Calculated properties

Task: estimate the DFT (PBEsol) result for Pd (palladium).
Answer: mean atomic volume 14.6 Å³ per atom
Measurements on it find a volume of 14.71 Å³/atom (diffraction).

Q: What does DFT (PBEsol) give for Cs2ICl in P4/mmm?
A: The mean atomic volume is 40.5 Å³ per atom.

Task: estimate the GFN1-xTB (tight binding) result for beta-carborundum (at p = 20 GPa).
Answer: mean atomic volume 10.4 Å³ per atom
When SiC (F-43m) at ambient pressure is measured, the volume is 10.35 Å³/atom (diffraction).

Q: What does LAK give for ferroelectric lithium metaniobate in R3c, No. 161?
A: The mean atomic volume is 11.0 Å³ per atom.
When it is measured, the volume is 10.55 Å³/atom (diffraction).

Task: estimate the DFT (r2SCAN) result for ScAu2 in I4/mmm, No. 139.
Answer: mean atomic volume 18.3 Å³ per atom

Q: What does DFT (PBE) give for AlB2-type lutetium diboride?
A: The mean atomic volume is 11.1 Å³ per atom.
As measured, it has a volume of 11.26 Å³/atom (diffraction).

Task: estimate the DFT (r2SCAN) result for WRuGe2 in Fm-3m, No. 225.
Answer: mean atomic volume 14.4 Å³ per atom

Q: What does DFT (PBEsol) give for MgZnO2 in I-42d?
A: The mean atomic volume is 11.9 Å³ per atom.

Task: estimate the DFT (LDA) result for Mg2Pb in Fm-3m.
Answer: mean atomic volume 25.5 Å³ per atom
Experiment gives it a volume of 26.38 Å³/atom (293 K, diffraction).

Q: What does DFT (PBEsol) give for InGaAlAs3 in Imm2, No. 44?
A: The mean atomic volume is 24.5 Å³ per atom.

Task: estimate the GFN1-xTB (tight binding) result for Al2PAs in P-4m2, No. 115.
Answer: mean atomic volume 21.5 Å³ per atom

Task: estimate the DFT (PBEsol) result for rocksalt strontium monosulfide in Fm-3m, No. 225.
Answer: mean atomic volume 26.6 Å³ per atom
As measured, it has a volume of 27.26 Å³/atom (diffraction).